DFT results

With HSE06, we obtain for a sheet of ZnI2 a theoretical min. direct gap of 3.367 eV. Calculations on Ac2SeH4 in R-3m with HSE06 yield a theoretical min. direct gap of 3.576 eV, a Hill shear modulus of 40.71 GPa, a polycrystalline Young's modulus (Hill) of 101.2 GPa, a stiffness matrix element C11 of 139.6 GPa, a stiffness matrix element C12 of 40.57 GPa and a stiffness matrix element C13 of 28.54 GPa. In experiments on TiO2 (anatase, I41/amd), the smallest direct gap is 3.98 eV (experiment quoted from earlier work). With PBEsol, we obtain for TiO2 (titanium dioxide) in P6222 a theoretical min. direct gap of 3.515 eV. Calculations on Cs2LiScCl6 in Fm-3m with GW (G0W0@r2SCAN) yield a theoretical min. direct gap of 7.110 eV. Calculations on InTaO4 (indium tantalate) in P1 with revPBE0 yield a theoretical min. direct gap of 5.388 eV. With CAM-B3LYP+SOC, we obtain for C12H16CdN2S8 in C2/m a theoretical min. direct gap of 5.241 eV. As measured, LiO (P63/mmc) has an optical gap of 3.0 eV (powder, 295 K, UV/Vis diffuse reflectance). Calculations on hexagonal lithium peroxide (P63/mmc starting geometry) with HSE06 yield a theoretical min. direct gap of 4.383 eV. Calculations on BaSrLaTaO6 in Cm (ε_[001] = +1.5%, uniaxial) with TM yield a theoretical min. direct gap of 3.868 eV. With MN12-SX, we obtain for SrGa2O4 (strontium gallate) in Pnma (constrained to the CaGa2O4 lattice) a theoretical min. direct gap of 5.556 eV. Calculations on Ag2Te3 in Fdd2 (+5.4% [001]/[100] shear strain) with r2SCAN (remark: doubtful: the gap is so narrow that the bands may be crossed or inverted) yield a theoretical min. direct gap of 0.443 eV. With HSE06, we obtain for Cs2Rh2NiS4 in Cmme a theoretical min. direct gap of 0.660 eV. Calculations on Cu2HgSiS4 in I-42m (P = 4 GPa) with r2SCANh yield a theoretical min. direct gap of 1.571 eV.